DFT results

Within PBEsol, Bi2TaSbO8 (Cm) (+1.5% biaxial strain in the (010) plane) is found to have a unit-cell parameter a of 15.19 Å, a unit-cell parameter b of 3.919 Å, a cell length c of 5.620 Å, a mass per unit volume of 8.423 g/cm^3, a ⟨d_NN⟩ of 2.026 Å and a shortest bond length from O to its first coordination sphere of 1.886 Å.
CuAu-ordered Ga2AsP (P-4m2) (+3% biaxial strain in the (001) plane, other dimensions held) was studied in rSCAN, where its computed E_g equals 0.95 eV. In the lab, unstrained Ga2AsP (alloy, F-43m) shows a band gap of 2.0 eV (300 K).
Within PET-OMat-S (machine-learned potential), Hg₂La (P6/mmm, hexagonal) (-3% (0001) biaxial strain, out-of-plane dimension fixed) is found to have a strain energy of 24.21 meV per atom and an average in-plane stress (tensile positive) of -5.213 GPa.
PbB2SiO6 (R-3) was studied in r2SCAN, where its computed E_g^dir equals 5.282 eV.
Ga₆SbBi₅ (Cm, monoclinic) (under uniaxial strain of -4.5% in the [010] direction, other dimensions fixed) was studied in r2SCAN, where its mean density of states in a window of roughly ±0.4 eV centred on E_F equals 0.055 states/eV per atom.
Within PBE+D3(BJ), HfPtSe4 (P2/m) (at 2 GPa) is found to have a computed E_g of 0.00 eV.
Within LDA, Mg₂SSe (P-4m2, tetragonal) (-0.8% strain applied along the [001] axis) is found to have a strain energy of 0.120 meV per atom and a uniaxial stress σ (positive in tension) of -0.198 GPa.
Within PBE, Cd₂MgSe₃ (P6₃mc, hexagonal) is found to have a volume per atom of 28.9 A^3/atom.
CsCl-type AgMg was studied in LAK, where its mean density of states in a window of roughly ±0.2 eV centred on E_F equals 0.278 states/eV per atom and its average band velocity magnitude at E_F equals 13.21 10⁵ m/s.
Within PBE, AlGaN₂ (P3m1, trigonal) (under biaxial strain of +1.5% in the (0001) plane) is found to have a volume per atom of 11.5 A^3/atom.
cubic AlLaO₃ (under biaxial strain of +4.5% in the (111) plane) was studied in PBE+D3(BJ), where its CBM effective mass equals 0.61 m₀.
Within r2SCAN, Zn5SSe3Te (Imm2) is found to have a computed E_g of 1.60 eV.
Pb₂MgS₂Se (Immm, orthorhombic) (under biaxial strain of -3.6% in the (001) plane) was studied in LDA, where its strain energy equals 24.64 meV per atom and its average in-plane stress (tensile positive) equals -4.912 GPa.
HfSi (Cmmm, orthorhombic) was studied in LDA, where its volume per atom equals 16.6 A^3/atom. Measurements on HfSi (Pnma) find a volume of 16.97 Å³/atom (diffraction).
Within MACE-MPA-0 (machine-learned potential), Ga₅N₂P₂As (Cm, monoclinic) (remark: without LO-TO splitting) is found to have a highest phonon wavenumber at q = 0 (without LO–TO splitting) of 420 cm-1.
Mn₂LaGe₂C (P4/mmm, tetragonal) was studied in MACE-MPA-0 (machine-learned potential), where its formation energy equals -0.42 eV atom⁻¹.